Crystal, Symmetry, Case, Functional, Remark, Result, experiment
Ag2TaNbO6, R3, -, DFT-r2SCAN, -, calculated smallest direct gap 2.023 eV, -
Pb2SeTe, P-4m2, -, DFT-PBE, doubtful: it includes the strain energy of another functional's geometry, ΔH_f -0.29 eV/atom, -
MnNiP2S6, C2, (001)-plane biaxial strain: -2.4%, rev-vdW-DF2, -, atomic volume 18.3 Å³ per atom, -
CoNi3Cu2Sn2, Pm, -, DFT-PBEsol, -, ΔH_f -0.09 eV/atom, -
AlOF, Pmmn, -, GLLB-SC, -, calculated smallest direct gap 9.492 eV, -
Ba4ZrO6, R-3c, -, RPBE, doubtful: it includes the strain energy of another functional's geometry, ΔH_f -2.60 eV/atom, -
CuZnAlP2, Pmmm, -, MACE-MPA-0 (machine-learned potential), without LO-TO splitting, maximum zone-center phonon frequency (no LO-TO splitting) 330 cm-1, -
Sn3Hf3N8, Imm2, -, MACE-MPA-0 (machine-learned potential), -, ΔH_f -0.71 eV/atom, -
Zn2As2O7, C2/m, -, HSE06@PBE, -, calculated smallest direct gap 4.158 eV, -
hexagonal-diamond germanium, P6_3/mmc, +1.6% uniaxial strain parallel to [11-20], DFT-PBEsol, without LO-TO splitting, maximum zone-center phonon frequency (no LO-TO splitting) 284 cm-1, "unstrained Ge (4-layer polytype, P63/mmc): highest zone-centre phonon 299 cm⁻¹ (powder, Raman)"
La5ScO9, P3m1, -, SevenNet-l3i5 (machine-learned potential), -, ΔH_f -3.38 eV/atom, -
MgTaNbO6, P-42_1m, "(100) biaxial strain, ε_∥ = +3%, ε_⊥ = 0", DFT-PBEsol, doubtful, electron effective mass 1.71 m₀, -
1T-HfS2, P-3m1, -0.5% biaxial strain in the (0001) plane, DFT-HSE06, -, calculated bandgap 1.58 eV, unstrained HfS2 (P-3m1): band gap 2.0 eV (indirect)
Sr2HfTiO6, Amm2, -1% uniaxial strain parallel to [010], DFT-PBE, -, atomic volume 13.4 Å³ per atom, -
K3BiNb2O9, P4mm, (001)-plane biaxial strain: +3.6%, DFT-PBE, -, average DOS within approximately ±0.4 eV of the Fermi level 0.203 states/eV per atom; average of the two in-plane principal stresses (tension taken as positive) 10.01 GPa, -
AuTe2I, Pmma, (001)-plane biaxial strain: +2.4%, DFT-PBEsol, -, E_strain 6.741 meV/atom; average of the two in-plane principal stresses (tension taken as positive) 1.499 GPa, -